Computed values

Experimentally, unstrained Ni1 Sc1 (Pm-3m) has a volume of 15.94 Å³/atom (diffraction). With DFT-LDA, we obtain for Ni1 Sc1 [No. 221] (+1.5% equibiaxial strain in (001)) a V/N of 14.8 Å³/atom.
Calculations on Ga2AlP3 [P3m1] (-1% biaxial strain in the (0001) plane) with CHGNet 0.3.0 (machine-learned potential) yield a V/N of 20.7 Å³/atom.
Calculations on ordered Ge₀.₇₅Sn₀.₂₅ [No. 115] (under uniaxial strain of -2.4% in the [110] direction) with DFT (PBE) yield a V/N of 26.6 Å³/atom.
Calculations on Hf1 O6 Si1 Sn1 [No. 3] (+2% equibiaxial strain in (001)) with DFT (PBEsol) yield a V/N of 20.2 Å³/atom.
Calculations on Si4 Ti3 W1 [No. 6] (under uniaxial strain of -1% in the [100] direction) with DFT (PBEsol) yield a V/N of 14.2 Å³/atom.
With DFT (PBEsol), we obtain for Co2NiSi6 [I4/mmm] a V/N of 12.6 Å³/atom.
With DFT (PBEsol), we obtain for TiGe3O8 [C2/m] (+2% biaxial strain in the (010) plane) a V/N of 9.9 Å³/atom.
With PBE+D3(BJ), we obtain for B5 Ga1 N4 P2 [No. 38] (P = 1.5 GPa) a V/N of 11.2 Å³/atom.
Calculations on ordered Cd₀.₇₅Hg₀.₂₅Te [No. 6] with Stillinger-Weber (force field) yield a V/N of 33.9 Å³/atom.
With PBE+D3(BJ), we obtain for Bi1 Se4 Ta1 [No. 187] (+1.5% equibiaxial strain in (0001)) a V/N of 24.5 Å³/atom.
With PBE+D4, we obtain for Cu1 O1 Sb1 Se1 [No. 160] a V/N of 18.9 Å³/atom.
With MACE-MPA-0 (machine-learned potential), we obtain for Pb1 Sn1 Zn2 [No. 6] (+1% equibiaxial strain in (001)) (remark: doubtful) a V/N of 23.2 Å³/atom.
Calculations on Co2 O1 S1 [No. 187] with r2SCAN meta-GGA yield a V/N of 10.2 Å³/atom.
With DFT (PBEsol), we obtain for Al1 N3 Sc2 [No. 15] a V/N of 10.3 Å³/atom.
When unstrained Cu2FeSnS4 (P-42m) is measured, the volume is 19.84 Å³/atom (diffraction). With DFT (PBEsol), we obtain for copper iron tin sulphide (Cu₂FeSnS₄) [No. 42] (under uniaxial strain of +1% in the [100] direction) a V/N of 19.1 Å³/atom.
Experimentally, unstrained Cs2PtI6 (Fm-3m) has a volume of 40.73 Å³/atom (diffraction). With r2SCAN meta-GGA, we obtain for vacancy-ordered double perovskite cesium hexaiodoplatinate(IV) (+2.4% equibiaxial strain in (001)) a V/N of 43.9 Å³/atom.
Experiment gives unstrained Sb2S3 (Pnma) a volume of 24.41 Å³/atom (diffraction). Calculations on diantimony trisulfide (Sb₂S₃) [No. 166] (+1% equibiaxial strain in (0001)) with PBE+D3(BJ) yield a V/N of 23.8 Å³/atom.
With DFT (PBE), we obtain for O6 Pt1 Sr2 Te1 [No. 87] (+0.75% equibiaxial strain in (100)) a V/N of 14.0 Å³/atom.
In experiments on Co9S8 (Fm-3m), the volume is 14.39 Å³/atom (diffraction). With DFT (PBEsol), we obtain for nonacobalt octasulfide (Co₉S₈) [No. 225] a V/N of 13.2 Å³/atom.
Calculations on HgAsSe2 [R-3m] with r2SCAN+rVV10 yield a V/N of 22.8 Å³/atom.
With DFT (PBEsol), we obtain for N2 W1 Zr1 [No. 123] (P = 3 GPa) a V/N of 10.7 Å³/atom.
With SevenNet-l3i5 (machine-learned potential), we obtain for Co1 Fe5 Mn1 [No. 8] a V/N of 11.4 Å³/atom.
As measured, unstrained NiSi (Pnma) has a volume of 12.09 Å³/atom (diffraction). Calculations on B31 nickel monosilicide (+1.6% equibiaxial strain in (001)) with DFT (PBEsol) yield a V/N of 12.0 Å³/atom.
With DFT (PBEsol), we obtain for ordered InP₀.₅As₀.₅ [No. 115] a V/N of 26.8 Å³/atom.